Calculated properties

[DFT-HSE06] intermetallic Pd2Pt6In (Imm2, #44), +1.5% biaxial strain parallel to (100): calculated electronic band gap = 0.00 eV
[DFT-PBEsol] Sn5S2SeTe2 (I4mm), at 2 GPa: average volume per atom = 26.6 A^3/atom
[MACE-MPA-0 (machine-learned potential)] FePd5Sb (iron palladium antimonide) (P4/mmm, #123), under uniaxial strain of -2.25% in the [110] direction: average volume per atom = 16.6 A^3/atom
[AM05] intermetallic TaNbRe4Mo2 (P-4m2, #115) (remark: doubtful: it includes the strain energy of another functional's geometry): E_f = -0.04 eV/atom
[DFT-r2SCAN] BaIrPb (P4/nmm), at 8 GPa: volumetric strain = -13.17 %
[DFT-HSE06] In1 P1 S2 Se2 (P1, #1): E_f = -0.40 eV/atom
[DFT-PBEsol] Ba2LuRuO6 (Fm-3m), started as P-1 (remark: not the ground state): average volume per atom = 13.9 A^3/atom; vs experimental value: volume 14.15 Å³/atom (diffraction)
[DFT-PBEsol] intermetallic Rh4Cu3Ag2 (Imm2, #44): E_f = 0.19 eV/atom
[vdW-DF3-opt2] intermetallic VZnGa2 (I-4m2, #119), under uniaxial strain of +2.4% in the [001] direction: average DOS within approximately ±0.2 eV of the Fermi level = 0.464 states/eV per atom, mean Fermi speed = 3.837 10⁵ m/s, strain-induced change in total energy = 4.803 meV per atom, uniaxial stress (tension positive) = 4.429 GPa
[optB88-vdW] ZnPbSn4N2 (zinc lead tin nitride) (P-6m2, #187): average DOS within approximately ±0.2 eV of the Fermi level = 0.333 states/eV per atom
[TASK] As1 Bi2 Cu4 P1 Sr4 (P-6m2, #187) (remark: doubtful: so small a gap may close between the k-points): calculated electronic band gap = 0.04 eV
[r2SCAN+D3(BJ)] C2ClNO (P-1), at 1.5 GPa (remark: doubtful): directionally averaged hole effective mass (harmonic mean) = 3.812 m_0